We ran DFT-PBEsol on CoCdB2 (Amm2) and found that its calculated band gap Eg is 0.00 eV.
When W (Im-3m) is calculated with DFT-PBEsol, the atomic volume is 15.5 Å3/atom. When it is measured, the volume is 15.85 Å³/atom (diffraction).